First-principles data

[PBEsol+DMFT] CdNi₂Y [P6₃/mmc, No. 194]: calculated band gap = 0.00 eV
[optPBE-vdW] TaU₂ [I4/mmm, No. 139]: density of states within about 0.2 eV of the Fermi level = 2.385 states/eV per atom, mean Fermi velocity = 1.997 10⁵ m/s
[HISS] Zn₂PdAgTi₈ [I4/mmm, No. 139], -0.5% uniaxial strain parallel to [001]: calculated band gap = 0.00 eV
[MS0] AlCo₄Ti₃ [P4/mmm, No. 123]: formation energy = -0.70 eV/atom
[LAK] MoSn2S2Se4 [C2/m]: density of states within about 0.2 eV of the Fermi level = 0.138 states/eV per atom, largest spin moment on one atom = 1.832 μB
[PBEsol0] CsKTeSe [P3m1]: calculated band gap = 2.11 eV
[r2SCAN meta-GGA] CrTi₃CN [Amm2, No. 38], up-up-down magnetic order: density of states within about 0.4 eV of the Fermi level = 0.478 states/eV per atom, spin polarisation near the Fermi level = -1.70 %, largest spin moment on one atom = 1.255 μB
[MACE-MPA-0 (machine-learned potential)] Ni₃W [P4/mmm, No. 123]: formation energy = 0.04 eV/atom
[r2SCAN meta-GGA] ordered Sn₀.₂₅Si₀.₂₅Ge₀.₅ [Amm2, No. 38]: lattice constant a = 4.110 Å, lattice constant b = 8.261 Å, lattice constant c = 11.71 Å, density = 4.881 g/cm³, mean distance to the nearest neighbour = 2.473 Å
[HSE12s] Al₃Ru₂Nb [P4/mmm, No. 123]: calculated band gap = 0.00 eV
[HSE06 hybrid DFT] ordered Mg₀.₂Zn₀.₈O [Immm, No. 71], +2% (001) biaxial strain, out-of-plane dimension fixed: calculated smallest direct gap = 2.835 eV [measured: Mg0.2Zn0.8O (alloy, Fm-3m): smallest direct gap 4.73 eV (film, abstract says band gap)]
[revTPSS] SnMg₈Si₃O₁₆ [Pm, No. 6]: onset of strong absorption (10 per μm) = 4.338 eV, reflectance at 589 nm = 7.989 %, refractive index at 589 nm = 1.788, extinction coefficient at 589 nm = 0.000, refractive index at 193 nm = 1.967, extinction coefficient at 193 nm = 0.135
[r2SCAN meta-GGA] NbZrCAs [P3̄m1, No. 164], biaxial ε_∥ = +1.2%, (101̄0) plane: density of states within about 0.4 eV of the Fermi level = 0.360 states/eV per atom, energy relative to the unstrained cell = 4.915 meV/atom, mean in-plane stress, positive in tension = 4.107 GPa
[AM05] Ti2GaAl3 [R-3m]: formation energy = -0.36 eV/atom
[HSE06 hybrid DFT] aluminum selenide (Al₂Se₃) [Pna2₁, No. 33]: calculated band gap = 1.87 eV [measured: Al2Se3 (wurtzite, P63mc): band gap 3.1 eV (298 K)]
[GGA-PBEsol] AlNaSe₂ [I4̄2d, No. 122], +1.6% uniaxial strain parallel to [110]: hole mass (harmonic mean over directions) = 0.548 m_e, energy relative to the unstrained cell = 0.011 meV/atom, uniaxial stress, positive in tension = -0.002 GPa
[GGA-PBEsol] Sn₂AuPdNi₈ [P1̄, No. 2], P = 2.5 GPa: density of states within about 0.4 eV of the Fermi level = 1.281 states/eV per atom
[vdW-DF2] Ni₃Pt₅ [P4/mmm, No. 123], without spin polarization: density of states within about 0.4 eV of the Fermi level = 1.685 states/eV per atom
[GGA-PBEsol] Zn₂AuLaSi [Imm2, No. 44], +2.4% uniaxial strain parallel to [100]: density of states within about 0.2 eV of the Fermi level = 0.364 states/eV per atom, energy relative to the unstrained cell = 3.429 meV/atom, uniaxial stress, positive in tension = 2.542 GPa
[B3PW91] Si₂H₂Cl₄ [P2₁/c, No. 14]: calculated band gap = 6.21 eV
[r2SCAN meta-GGA] MoPb₃O₆ [C2/m, No. 12]: volume = 15.5 Å³/atom
[HSE06+D3(BJ)] Ta₂Sn₂SSe₇ [P3m1, No. 156], biaxial ε_∥ = +1.6%, (0001) plane: density of states within about 0.4 eV of the Fermi level = 0.278 states/eV per atom
[r2SCAN meta-GGA] Co₂Fe₂Mn₃ [Fmmm, No. 69], +0.8% uniaxial strain parallel to [001]: longest distance from Co to its first shell of neighbours = 2.966 Å, mean transverse strain = -0.201 %
[vdW-DF-C09] tin disulfide (SnS₂) [R3̄m, No. 166]: volume = 22.5 Å³/atom
[BLYP] Ru₂Cr [C2/m, No. 12], biaxial ε_∥ = -2.4%, (001) plane: density of states within about 0.2 eV of the Fermi level = 1.036 states/eV per atom
[r2SCAN meta-GGA] SnAuSb [P4₂22, No. 93]: volume = 26.0 Å³/atom
[PET-OMat-S (machine-learned potential)] Ag₄Au₅Pd [Cmmm, No. 65]: volume = 17.5 Å³/atom
[PBEsol+SOC] MnCa₂I₆ [P3̄1m, No. 162], P = 1 GPa: largest spin moment on one atom = 4.352 μB, largest orbital moment on one atom, in size = 0.025 μB
[GGA-PBEsol] NaCd2InSe4 [I-42m]: electron effective mass = 0.11 m_e
[DD-r2SCANH] Sc2Ga4AlInO12 [C2], -2% uniaxial strain along [100]: calculated smallest direct gap = 5.617 eV
[GGA-PBEsol] SrPbGe2O6 [Fm-3m]: longitudinal speed of sound in a polycrystal = 6.526 km/s, transverse speed of sound in a polycrystal = 3.864 km/s, elastic Debye temperature = 569.8 K
[PET-OMat-S (machine-learned potential)] Er2TeS [R-3m] (remark: without LO-TO splitting): highest zone-center phonon = 301 cm-1